* Sb2SeTe2 (R3m): HSE06@PBE computed min. direct gap 0.254 eV [experiment: Sb2SeTe2 (R-3m): band gap = 0.34 eV (296 K, optical transmission)]